Calculated properties

Within DFT (r2SCAN), orthorhombic cupric sulfide is found to have a mean atomic volume of 16.8 Å^3/atom. In the lab, it shows a volume of 16.71 Å³/atom (8 K, diffraction).

Mg(NH3)2Br2 [Pnma] was studied in r²SCAN+rVV10, where its mean atomic volume equals 12.5 Å^3/atom.

Within DFT (r2SCAN), BaNb2O3(AsO4)2 [R-3m] is found to have a mean atomic volume of 15.6 Å^3/atom.

Within DFT (r2SCAN), BaGdZn3GaO7 [No. 186] is found to have a mean atomic volume of 14.0 Å^3/atom.

Ag(AsF6)2 [No. 2] was studied in r²SCAN+rVV10, where its mean atomic volume equals 12.6 Å^3/atom.

CuMnCr4Se8 [No. 216] was studied in DFT (r2SCAN), where its mean atomic volume equals 20.8 Å^3/atom.

tetragonal spinel zinc germanate was studied in DFT (r2SCAN), where its mean atomic volume equals 10.4 Å^3/atom. In the lab, Zn2GeO4 (R-3) shows a volume of 13.41 Å³/atom (diffraction).

SrRhTeO6 [No. 149] was studied in DFT (r2SCAN), where its mean atomic volume equals 14.1 Å^3/atom.

Within r²SCAN+rVV10, PtSn3S8 [R-3m] is found to have a mean atomic volume of 22.5 Å^3/atom.

Cs2LiMnO4 [No. 36] was studied in r²SCAN+U, where its mean atomic volume equals 18.5 Å^3/atom.

Within DFT (r2SCAN), Ag5(BF4)2F4 [No. 2] is found to have a mean atomic volume of 13.1 Å^3/atom.

Within DFT (r2SCAN), Zr2S3 [No. 12] is found to have a mean atomic volume of 20.5 Å^3/atom.